Task: estimate the PBEsol result for AcH2 in Fm-3m (-0.75% uniaxial deformation along [111]).
Answer: volume per atom 16.5 Å^3/atom

Q: What does PBEsol give for MgZn3O4 in P3m1 (+3% uniaxial strain along [0001])?
A: The volume per atom is 12.0 Å^3/atom.

Q: What does CHGNet 0.3.0 (machine-learned potential) give for TaBiBa2O6 in P4/mmm (pressurized to 3 GPa)?
A: The volume per atom is 16.0 Å^3/atom.

Task: estimate the vdW-DF-C09 result for ordered InP0.5Sb0.5 in P3m1.
Answer: volume per atom 30.5 Å^3/atom

Task: estimate the EAM (force field) result for AlCu in R-3m (+0.8% biaxial strain in the (10-10) plane).
Answer: volume per atom 13.1 Å^3/atom
When unstrained AlCu (C2/m) is measured, the volume is 14.03 Å³/atom (diffraction).

Q: What does MACE-MPA-0 (machine-learned potential) give for HgPbSe2 in R-3m?
A: The volume per atom is 26.9 Å^3/atom.

Task: estimate the Tersoff (force field) result for SiC in Cm (-0.8% uniaxial deformation along [010]) (remark: doubtful: it relaxed to a cell whose proportions differ from the given one's by over 8%).
Answer: volume per atom 11.2 Å^3/atom
When unstrained SiC (R3m) is measured, the volume is 10.33 Å³/atom (diffraction).

Task: estimate the PBE result for Ru2WZr3Si3 in Amm2 (+1% biaxial strain parallel to (100)).
Answer: volume per atom 16.5 Å^3/atom